Benchmark for Zr2Au (I4/mmm)

Lattice constant a: calculated: DFT-PBEsol 3.265 Å; DFT-PBE 3.309 Å; DFT (LDA) 3.246 Å; DFT (r2SCAN) 3.296 Å | lab: 3.28 Å (C11b)
Volume: calculated: PET-OMat-S (machine-learned potential) 21.27 Å³/atom; revTPSS 20.71 Å³/atom; MACE-MPA-0 (machine-learned potential) 21.1 Å³/atom; PET-OMAD-S (machine-learned potential) 20.47 Å³/atom; DFT-PBEsol 20.49 Å³/atom; DFT-PBE 21.31 Å³/atom; DFT (LDA) 20.06 Å³/atom; SevenNet-0 (machine-learned potential) 21.44 Å³/atom; SevenNet-l3i5 (machine-learned potential) 21.46 Å³/atom; RPBE 21.77 Å³/atom; r2SCAN+rVV10 20.91 Å³/atom; DFT (r2SCAN) 21.14 Å³/atom | lab: 20.52 Å³/atom (diffraction)
Lattice constant c: calculated: DFT (r2SCAN) 11.68 Å; DFT (LDA) 11.43 Å; DFT-PBEsol 11.53 Å; DFT-PBE 11.68 Å | lab: 11.5 Å (diffraction)